* Rh-Sn-Pb compound Rh₂SnPb₃ [Pn-3m]: MACE-MPA-0 (machine-learned potential) volume 24.3 Å³/atom
* wurtzite gallium monophosphide [P6₃mc], +1% biaxial strain parallel to (11-20): MS-B86bl volume 21.0 Å³/atom; vs lab value: unstrained GaP (F-43m): volume 20.24 Å³/atom (diffraction)